| Crystal | Space group | System | Method | Remark | Formation energy from the elements [eV/atom] | expt. |
|---|---|---|---|---|---|---|
| Al3GaAs2Sb2 | Pmm2, No. 25 | - | PBE+D3(BJ) | doubtful: it includes the strain energy of another functional's geometry | -0.21 | - |
| Ba3ZrTiSnO9 | Amm2 | - | DFT-PBE | - | -2.84 | - |
| Sr3Zn4Sb4 | Immm, No. 71 | - | revPBE | doubtful: it includes the strain energy of another functional's geometry | -0.47 | - |
| Nb3Mo3Al2 | Pmm2, No. 25 | - | MACE-MPA-0 (machine-learned potential) | - | -0.22 | - |
| BaGaAu4 | P6/mmm, No. 191 | - | DFT (r2SCAN) | - | -0.40 | - |
| α-GeSe | Pnma | sheet, 1 layer | PBE+rVV10L | doubtful: it includes the strain energy of another functional's geometry | -0.15 | - |
| MnZnSe2 | P3m1 | - | PET-OMat-S (machine-learned potential) | - | -0.55 | - |
| Hf2ZrSe4Te2 | C2/m | - | PBE+D3(BJ) | - | -1.16 | - |
| ScGaO3 | C2/m, No. 12 | - | DFT-PBE | doubtful: it includes the strain energy of another functional's geometry | -2.64 | - |
| B2 TiRu | Pm-3m, No. 221 | - | DFT-PBE | - | -0.75 | formation enthalpy = -154 kJ/mol (by calorimetry) |
| Ge2Sb4Se3Te5 | Cm, No. 8 | sheet, thickness 1 layer | DFT (LDA) | doubtful: it includes the strain energy of another functional's geometry | -0.08 | - |
| zinc-blende Si0.5Ge0.5 | - | - | PBE+D2 | doubtful: it includes the strain energy of another functional's geometry | 0.02 | - |